Calculations on the (10-10) face of trigonal Pd8InB (#162) with r2SCAN yield a WF of 4.43 eV.
Calculations on monoclinic Cs2Ga(NH2)F4 (#4) with r2SCAN yield a self-trapping energy for holes of 1.56 eV and a self-trapped hole level depth of 3.22 eV.
With DD-r²SCANH with spin-orbit coupling, we obtain for MgHgGe2P4 (I-4) a DD-r2SCANH minimum direct gap minus fundamental gap of 0.00 eV.
Calculations on the (30-1) face of monoclinic Lu12Zr11PO41N (#8) with r2SCAN yield a surface energy of 1.22 J/m^2.
Calculations on rhombohedral GeSe with HSE06 yield a theoretical lowest direct bandgap of 0.69 eV and a theoretical band gap with SOC of 0.60 eV. As measured, GeSe (Pnma) has a smallest direct gap of 1.15 eV (single crystal, room-temperature absorption). As measured, GeSe (orthorhombic, Pnma) has a band gap of 1.1 eV (indirect).
With HSE06, we obtain for Sr3SnS4 (Pmmm) a theoretical lowest direct bandgap of 2.20 eV and a theoretical band gap with SOC of 1.93 eV.
Calculations on hexagonal Rb3RhIrI9 (#187) with vdW-DF-cx yield a formation enthalpy of -0.74 eV atom⁻¹.
With PBEsol ΔSCF, scaled to measurement, we obtain for CaAl2S4 (Fddd) an estimated lowest 4f→5d absorption energy of Ce³⁺ of 3.04 eV.
With r2SCAN, we obtain for AgVF6 (Ia-3) a calculated density of 4.36 g cm⁻³, a ΔE vs. competing phases of -55 meV/atom and a cohesive energy of the solid of 4.13 eV atom⁻¹.
Calculations on pyrite-type OsTe2 with r²SCAN+rVV10 yield a V/N of 22.0 Å^3/atom. In experiments on it, the volume is 21.81 Å³/atom (diffraction).
With r²SCAN+rVV10, we obtain for the (103) face of monoclinic LiNb2S4 (#12) a WF of 5.27 eV.
With r2SCAN, we obtain for orthorhombic Ta3Pt2B4 (#71) a V/N of 11.4 Å^3/atom.
Calculations on orthorhombic Ti3Ru6AlSi2 (#71) with r2SCAN yield a calculated density of 8.58 g cm⁻³, a ΔE vs. competing phases of -5 meV/atom, a cohesive energy of the solid of 6.33 eV atom⁻¹ and a DOS at the Fermi level of 0.44 per eV per atom.
Calculations on triclinic Cs2TlBiSe3 (#2) with r²SCAN+rVV10 yield an average surface energy γ_avg of the Wulff particle of 0.23 J/m^2, a largest {hkl} Wulff area fraction of 14 %, a particle flatness (Wulff model) of 1.26, an elongation of the crystal's equilibrium form of 1.04, a sphericity (Wulff construction) of 0.93 and a formation energy at a particle size of 5 nm of -0.800 eV atom⁻¹.
With r²SCANh, we obtain for Li4AuTa7O22 (R-3) a theoretical electronic band gap of 3.05 eV.
With r²SCANh, we obtain for RbCu16Hg7Ge7PS32 (P-42m) a formation enthalpy of -0.41 eV atom⁻¹.
Calculations on trigonal BiInTeO6 (#149) with r²SCAN+rVV10 yield a net magnetization of 0.00 μB per atom.
Calculations on monoclinic Ti2Nb4N3Cl6 (#12) (scheme: MBD-FI, parts: layers) with HSE06+MBD-FI (on r²SCAN+D4's structures) yield an E_exf (HSE06+MBD-FI) of 15.2 meV/Å².
Calculations on Cs2Zr9C6Bi2Te2 (R-3) with r2SCAN yield a formation enthalpy of -0.91 eV atom⁻¹.
Calculations on orthorhombic NaLi2Ti8Ga7Al2 (#63) with r²SCAN+rVV10 yield a formation enthalpy of -0.45 eV atom⁻¹.
With HSE06+D3, we obtain for orthorhombic CsRbLiGaAs2 (#64) a V/N of 25.7 Å^3/atom.
Calculations on orthorhombic MgV10Cu7 (#38) with r2SCAN yield a formation enthalpy of 0.01 eV atom⁻¹.
Calculations on trigonal AlVO4 (#152) with evGW0 from r²SCAN yield a lowest direct quasiparticle bandgap at the evGW₀ level of 7.23 eV.
Calculations on triclinic Cu7HfGeMo3O20 (#1) with HSE06 yield a V/N of 14.2 Å^3/atom.
With r2SCAN, we obtain for monoclinic LaGdUO6 (#11) a maximum atomic magnetic moment μ_max of 6.85 μ_B, a magnetisation μ_0M of 0.00 T and an energy change from FM to the most stable non-FM ordering of -1 meV per magnetic atom.
Calculations on tetragonal Au2Hf3Zr4N6 (#107) with r2SCAN (remark: the magnetic order is undecided) yield a maximum atomic magnetic moment μ_max of 0.40 μ_B, a magnetisation μ_0M of 0.04 T, a magnitude of the spin polarization at the Fermi level of 5 % and an energy change from FM to the most stable non-FM ordering of 1 meV per magnetic atom.
With r2SCAN, we obtain for trigonal NaMg3Pt2Ga2 (#156) a calculated density of 7.06 g cm⁻³, a ΔE vs. competing phases of 54 meV/atom, a cohesive energy of the solid of 3.50 eV atom⁻¹ and a DOS at the Fermi level of 0.44 per eV per atom.
With r2SCAN, we obtain for the (110) face of monoclinic Pb2MoO5 (#12) a surface energy of 0.31 J/m^2.
Calculations on triclinic ordered Tl4Al2SiTe1.5Se5.5 (#1) with r²SCAN+rVV10 yield a V/N of 29.5 Å^3/atom.
Calculations on AgSc31Se32S16 (C2/m) with r²SCANh yield a theoretical electronic band gap of 0.96 eV.
With HSE06, we obtain for monoclinic SrAu2F8 (#13) a theoretical lowest direct bandgap of 4.40 eV.
Calculations on trigonal ordered MgBe2Ga0.5Al1.5N4 (#164) with r2SCAN yield a bulk modulus K of 196 GPa.